Crystal; Symmetry; System; Method; Remark; Highest-frequency Γ mode without LO–TO splitting [cm-1]; experiment
SrIn2As2; P63/mmc; -2.4% [11-20] uniaxial strain; DFT-PBEsol; without LO-TO splitting; 208; -
B5N2P3; Imm2; -; DFT-PBE; without LO-TO splitting; 951; -
TiCoCuAl; P4mm; -; PET-OMat-S (machine-learned potential); without LO-TO splitting; 309; -
TiV2NbSi4; Pmm2; -; PET-MAD-S 1.6 (machine-learned potential); without LO-TO splitting; 436; -
Ce2SbBi; R-3m; -; PET-OMat-S (machine-learned potential); without LO-TO splitting; 122; -
MoWS4; P-6m2; -; PET-MAD-S 1.6+D3(BJ) (machine-learned potential); without LO-TO splitting; 442; -
GaNO4; I-4; -; DFT (LDA); without LO-TO splitting; 936; -
InGaTe2H2; Pmm2; -; PET-MAD-S 1.6 (machine-learned potential); without LO-TO splitting; 1391; -
Ag2PbGeSe4; Ama2; -; MACE-MPA-0 (machine-learned potential); without LO-TO splitting; 237; -
wurtzite GaAs; P63mc; -; PET-OMat-S (machine-learned potential); without LO-TO splitting; 252; GaAs (P63mc): highest zone-centre phonon = 267 cm⁻¹ (nanostructure, Raman scattering at room temperature)
InAlSb2; P-4m2; -; DFT-PBE; without LO-TO splitting; 303; -
Ga5P3As2; R3m; -; GFN1-xTB (tight binding); without LO-TO splitting; 335; -